stage-1 LiC6, (0001)-plane biaxial strain: +1.5%
functional: GFN1-xTB (tight binding)
DOS within ~0.2 eV of EF: 0.199 states/eV per atom
strain-induced change in total energy: 13.33 meV atom⁻¹
average of the two in-plane principal stresses (tension taken as positive): 16.16 GPa

FeCoB2 (I-4m2)
functional: PET-OMat-S (machine-learned potential)
remark: without LO-TO splitting
maximum zone-center phonon frequency (no LO-TO splitting): 732 cm⁻¹

VAsO5 (P-1), biaxially strained by +3% in the (001) plane, cell otherwise fixed
functional: PBE+D3(BJ)
strain-induced change in total energy: 10.85 meV atom⁻¹
average of the two in-plane principal stresses (tension taken as positive): 3.919 GPa

TiSe (P6_3/mmc)
functional: revPBE
volume: 17.6 Å³/atom
observed: volume 17.06 Å³/atom (diffraction)

LaYAl2O6 (I-42m), at a pressure of 3 GPa
functional: MACE-MPA-0 (machine-learned potential)
volume: 10.6 Å³/atom

Zr2InC MAX phase (P6_3/mmc), (0001)-plane biaxial strain: -1.5%
functional: r2SCAN
DOS within ~0.2 eV of EF: 0.258 states/eV per atom
strain-induced change in total energy: 7.982 meV atom⁻¹
average of the two in-plane principal stresses (tension taken as positive): -4.696 GPa

SrMnBi2 (I-4m2), +2.25% strain applied along the [110] axis
functional: B3LYP
remark: doubtful: the step to a band edge, which was taken from another method's bands, may not hold here
computed Eg^dir: 1.060 eV

PbHfN2 (P4/nmm), on the lattice of PbTiN2
functional: vdW-DF
computed band-gap energy: 0.86 eV

Ru3RhCo2Al6 (Cm), (001)-plane biaxial strain: -2.4%
functional: PBE
strain-induced change in total energy: 20.30 meV atom⁻¹
average of the two in-plane principal stresses (tension taken as positive): -10.86 GPa

LaNi2P2 (I4/mmm), +2% uniaxial strain along [110]
functional: PBE
DOS within ~0.2 eV of EF: 0.391 states/eV per atom
strain-induced change in total energy: 2.841 meV atom⁻¹
uniaxial stress (+ tensile, − compressive): 2.936 GPa

GaAlBi2 (P-4m2), on the lattice of GaAlSb2
functional: PBE+D3
remark: without LO-TO splitting
maximum zone-center phonon frequency (no LO-TO splitting): 309 cm⁻¹

Al2O3 (Pna2_1), sheared by +1.5% between the [001] and [010] axes
functional: PET-MAD-S 1.6 (machine-learned potential)
strain-induced change in total energy: 0.739 meV atom⁻¹
shearing stress: 1.720 GPa

c-BP
functional: GFN1-xTB (tight binding)
bulk elastic modulus: 163 GPa
observed: bulk modulus 172 GPa

WMoS3Se (P3m1), biaxially strained by -1.5% in the (0001) plane, cell otherwise fixed
functional: GFN1-xTB (tight binding)
remark: doubtful: it relaxed to a cell whose proportions differ from the given one's by over 8%
computed band-gap energy: 0.99 eV

Li4ClI3 (Cm), at a pressure of 0.5 GPa
functional: CHGNet 0.3.0 (machine-learned potential)
volume: 29.3 Å³/atom

BSb (F-43m)
functional: PBE
volume: 18.4 Å³/atom

WMoSe2Te2 (P3m1), +6.75% shear strain between [11-20] and [0001]
functional: GW (G0W0 from PBE)
computed Eg^dir: 1.559 eV

Sn2FeNbO6 (Pmm2), -0.8% strain applied along the [010] axis
functional: rev-vdW-DF2
longest Sn–neighbour distance in the first coordination sphere: 2.665 Å
average strain perpendicular to the loading direction: 0.375 %

InGa5AlSb7 (R3m)
functional: PET-MAD-S 1.6 (machine-learned potential)
C44: 23.44 GPa

Nb5N6 (P6_3/mcm), (0001)-plane biaxial strain: +3%
functional: AM05
computed band-gap energy: 0.00 eV

Zn2SeS (P3m1), +2% [11-20] uniaxial strain, lateral dimensions fixed
functional: HSE06
computed band-gap energy: 2.61 eV

YPS4 (I-4)
functional: GW (G0W0 from LDA)
computed band-gap energy: 3.15 eV

CoP3 (Im-3)
functional: PBEsol
computed band-gap energy: 0.00 eV
observed: optical gap 0.45 eV (at an unstated temperature)

LiNbO3 (Cmcm)
functional: MACE-MPA-0 (machine-learned potential)
formation energy from the elements: -2.53 eV atom⁻¹
observed: LiNbO3 (R3c): formation enthalpy -1338 kJ/mol